Computed values

When Al2SnO5 (Cmcm) is calculated with HSE06, the average volume per atom is 10.9 A^3/atom.
We ran r2SCAN+rVV10 on Ge$_2$Se$_3$ (R$\bar{3}$m) and found that its average volume per atom is 22.1 A^3/atom.
When MnAl$_2$ (I4/mmm) is calculated with PBEsol, the average volume per atom is 13.0 A^3/atom.
We ran HSEsol on CdAsP (I2$_1$2$_1$2$_1$) and found that its average volume per atom is 23.0 A^3/atom.
When NdZnAsO (P4/nmm) is calculated with r2SCAN+rVV10, the average volume per atom is 18.2 A^3/atom.
We ran r²SCAN on Hf$_4$C$_3$Sb (P6$_3$/mmc) and found that its average volume per atom is 14.8 A^3/atom.
When Ba$_2$GeSi$_3$O$_{10}$ (P2$_1$) is calculated with r2SCAN+rVV10, the average volume per atom is 15.2 A^3/atom.
When Ca$_{16}$Sn$_{15}$SbO$_{48}$ (P$\bar{1}$) is calculated with r2SCANh, the average volume per atom is 12.3 A^3/atom.
In the lab, Ba2TiO4 (P21/c) shows a volume of 17.65 Å³/atom (diffraction). When beta-Ba$_2$TiO$_4$ is calculated with r2SCAN+rVV10, the average volume per atom is 17.5 A^3/atom.
When Sr$_3$Cu$_8$Sn$_4$ (P6$_3$mc) is calculated with r²SCAN, the average volume per atom is 19.6 A^3/atom.
We ran r2SCAN+U on Li$_4$Ni$_3$Sn(PO$_4$)$_4$ (Pm) and found that its average volume per atom is 10.7 A^3/atom.
Experimentally, Mo3Pt (Pm-3n) has a volume of 15.50 Å³/atom (diffraction). We ran r²SCAN on A15 Mo$_3$Pt and found that its average volume per atom is 15.5 A^3/atom.